Computed values

- FeH2O4V [P21]: r²SCAN+rVV10 atomic volume 9.0 Å³ per atom
- B2CeRu2 [Fddd]: DFT-r2SCAN atomic volume 14.6 Å³ per atom [experiment: B2CeRu2 (F222): volume 14.73 Å³/atom (diffraction)]
- RbInSe2 (rubidium indium diselenide) [I-42d]: r²SCAN+rVV10 atomic volume 33.0 Å³ per atom [experiment: RbInSe2 (C2/c): volume 32.77 Å³/atom (diffraction)]
- CrCuF6Rb2 [Fm-3m]: r²SCAN+U atomic volume 14.3 Å³ per atom
- CaCrO2 [P4/mmm]: DFT-HSE06 atomic volume 12.2 Å³ per atom
- CoNi3O4 [Pm-3m]: DFT-r2SCAN atomic volume 9.2 Å³ per atom
- BaCoF6Ra [I4mm]: DFT-r2SCAN atomic volume 15.5 Å³ per atom
- Gd4HN3O2 [R3m]: DFT-r2SCAN atomic volume 13.9 Å³ per atom
- HfO2 [C2/m]: DFT-PBEsol atomic volume 17.1 Å³ per atom [experiment: HfO2 (P21/c): volume 11.53 Å³/atom (diffraction)]
- Li6S9Sb4 [C2/m]: DFT-r2SCAN atomic volume 22.1 Å³ per atom
- BLiO3Zn [Cc]: DFT-r2SCAN atomic volume 10.1 Å³ per atom
- sulvanite-type copper vanadium selenide: DFT-r2SCAN atomic volume 21.7 Å³ per atom
- Be2Ir2Zr [I4/mmm]: DFT-r2SCAN atomic volume 13.7 Å³ per atom
- BeLiPd [P4/nmm]: DFT-r2SCAN atomic volume 13.3 Å³ per atom
- KSb3Zn4 [P4/mmm]: r²SCAN+rVV10 atomic volume 25.7 Å³ per atom
- Cr2H6K [I41/amd]: DFT-r2SCAN atomic volume 10.5 Å³ per atom
- SiO2 [C2/c]: DFT-PBE atomic volume 13.8 Å³ per atom [experiment: volume 12.67 Å³/atom (298 K, diffraction)]
- LaMgO6OsSr [R3]: DFT-r2SCAN atomic volume 12.3 Å³ per atom
- Mn5P3 [Imm2]: DFT-r2SCAN atomic volume 16.8 Å³ per atom
- AcO9P3 [C2221]: r²SCAN0 atomic volume 14.7 Å³ per atom
- orthorhombic antimony selenide: r²SCAN+rVV10 atomic volume 27.8 Å³ per atom [experiment: volume 27.09 Å³/atom (diffraction)]
- BeFH [Pmna]: r²SCAN+rVV10 atomic volume 11.4 Å³ per atom
- F2N3NaP2 [Cm]: DFT-HSE06 atomic volume 14.4 Å³ per atom
- CaF6FeLi [P312]: r²SCAN+U atomic volume 12.3 Å³ per atom